Formula	Symmetry	System	Method	Remark	Result	measured
spinel CdCr2Se4	Fd-3m	-	DFT (PBE)	-	net spin moment 0.9 Bohr magnetons per atom	saturation moment per atom 0.8571 μB (powder, SQUID magnetometry at low temperature)
Na3PSe4	P-421c	-	DFT (PBEsol)	-	incompressibility 23 GPa	-
tetragonal B<sub>2</sub>FeNi	I-4m2	(100) surface, 4.4 Å thin film	DFT (PBE)	-	work function φ 4.9 eV	-
trigonal Cd<sub>3</sub>SeTe<sub>2</sub>	P3m1	-	HSE06@PBE	-	computed bandgap 0.9 eV	-
trigonal CGeSi<sub>2</sub>	P3m1	-	DFT (PBE)	-	N(E) within ~0.4 eV of E<sub>F</sub> 0.172 states/eV per atom	-
hexagonal Ga<sub>3</sub>Y	P6<sub>3</sub>/mmc	-	DFT (PBEsol)	-	a 6.217 angstrom; lattice constant c 4.475 angstrom	-
Cd2SSe	Pmn21	(100) surface, 6.2 Å film	PET-OMAD-S (machine-learned potential)	-	surface energy per unit area 0.4 J/m²	-
rhombohedral Al<sub>7</sub>Ga	R-3m	(11-20) surface, 5.5 Å thin film	WC	-	total DOS at the Fermi energy 0.384 states/eV per atom	-
In4Te2SeS	P3m1, no. 156	point defect Bi_{Te} (site 2 of 2), 25% Bi-doped, under -3% (0001) epitaxial strain	TPSS	-	computed energy gap between occupied and unoccupied states 0.000 eV	-
hexagonal CsI<sub>3</sub>Mn	P6<sub>3</sub>/mmc	-	DFT (PBE)	-	largest single-site spin moment (m<sub>max</sub>) 4.325 μ_B	ordered moment 3.7 μB (powder, for Mn, neutron diffraction)
Pt<sub>2</sub>Se<sub>3</sub>Te	-	sheet	DFT (PBE)	-	a 3.820 angstrom; thickness between the outermost atoms 8.899 angstrom	-
rocksalt LaSe	Fm-3m	point defect V<sub>La</sub>[0], 32-atom host supercell	rev-vdW-DF2	-	N(E) within ~0.4 eV of E<sub>F</sub> 0.458 states/eV per atom	-
monoclinic AlO<sub>6</sub>Sr<sub>2</sub>Ta	C2/m	point defect Si<sub>Al</sub>, sublattice concentration 1/4	DFT (PBEsol)	-	a 9.493 angstrom; cell length b 5.475 angstrom; lattice constant c 5.475 angstrom; doped-site bond distance d<sub>avg</sub>, averaged over the 6 nearest neighbours 1.819 angstrom; relative variation of the volume per atom -1.173 %	-
monoclinic Al<sub>5</sub>In<sub>2</sub>N<sub>8</sub>Sc	P2/m	-	MACE-MPA-0 (machine-learned potential)	-	volume per atom 10 Å³ per atom	-
tetragonal AsLiMn	P4/nmm	point defect Li<sub>As</sub>[0], 24-atom host supercell	DFT (PBEsol)	-	average outward breathing displacement of the defect's nearest neighbours 0.040 angstrom; largest host-atom relaxation distance 0.186 angstrom	-
orthorhombic CoNi<sub>4</sub>Si<sub>10</sub>	Immm	point defect Zn<sub>Ni</sub> (site 2 of 2), sublattice concentration 1/8	DFT (PBE)	-	substitutional energy 3.1 eV	-
NbS<sub>4</sub>Se<sub>4</sub>V<sub>3</sub>	-	sheet	MACE-MPA-0 (machine-learned potential)	doubtful: the cell and its end members may not have kept one structure	E<sub>mix</sub> (reference: VSSe and NbSSe sheets of the same type) 9.234 meV atom⁻¹	-
hexagonal MoN<sub>2</sub>W	P6<sub>3</sub>/mmc	point defect H<sub>i</sub>[0], 32-site supercell, all Δμ = 0 relative to the elemental phases	DFT (PBE)	-	energy of formation 1.8 eV	-
tetragonal LiMnNbO<sub>4</sub>	P4<sub>3</sub>22	-	DFT (PBE)	-	largest single-site spin moment (m<sub>max</sub>) 4.401 μ_B	-
monoclinic GaIn<sub>3</sub>Se<sub>4</sub>	Pm	sheet, thickness of 2 layers	HSE03	doubtful	ionization potential (IP) 6.0 eV	-
orthorhombic GeO<sub>4</sub>Si	C222<sub>1</sub>	-	DFT (PBE)	-	volume per atom 15 Å³ per atom	-
hexagonal Se<sub>2</sub>Zr	P6<sub>3</sub>/mmc	sheet, thickness of 3 layers	DFT (PBE)	-	ionization potential (IP) 5.8 eV	Se2Zr (P-3m1): ionisation energy 6.12 eV (single crystal, (001) face, photoemission)
rhombohedral CdO<sub>3</sub>Sn	R32	-	DFT (PBE)	doubtful: it includes the strain energy of another functional's geometry	ΔE<sub>f</sub> -1.3 eV atom⁻¹	-
monoclinic AlGa<sub>5</sub>N<sub>5</sub>P	Cm	-	PBEsol+D3	doubtful	N(E) within ~0.4 eV of E<sub>F</sub> 0.016 states/eV per atom	-
KNaY4Cu2S8	Amm2	-	r2SCAN+D3(BJ)-ATM	-	computed bandgap 1.1 eV	-
Cs2O	Pnnm	Cl substituting for O, 1 in 8	DFT (PBEsol)	-	a 7.210 angstrom; cell length b 7.038 angstrom; lattice constant c 4.252 angstrom; doped-site bond distance d<sub>avg</sub>, averaged over the 4 nearest neighbours 3.263 angstrom; relative variation of the volume per atom 13.92 %	-
rhombohedral CuNbO<sub>3</sub>	R-3c	(11-20) surface, 7.7 Å thin film	DFT (PBEsol)	-	average nearest-neighbor distance 1.871 angstrom; film thickness (nucleus to nucleus) 7.552 angstrom; shortest interatomic contact 1.794 angstrom	-
HfS<sub>3</sub>	-	sheet	SCAN	-	electron affinity (EA) 4.8 eV	-
rhombohedral N<sub>2</sub>TiZr	R-3m	point defect N<sub>i</sub>[0], 28-site supercell, all Δμ = 0 relative to the elemental phases	MACE-MPA-0 (machine-learned potential)	-	energy of formation 3.2 eV	-
hexagonal NNi<sub>3</sub>	P6<sub>3</sub>22	(11-20) surface, 9.2 Å thin film	DFT (PBE)	-	N(E) within ~0.2 eV of E<sub>F</sub> 0.750 states/eV per atom	-
rhombohedral BaPb<sub>3</sub>	R-3m	(0001) surface, 5.7 Å thin film	DFT (PBE)	-	work function φ 2.7 eV	-
rhombohedral BiLi<sub>2</sub>NbO<sub>6</sub>	R-3	-	HSE06@PBE	-	computed maximum gap around the Fermi energy 2.872 eV; computed energy gap between occupied and unoccupied states 2.872 eV	-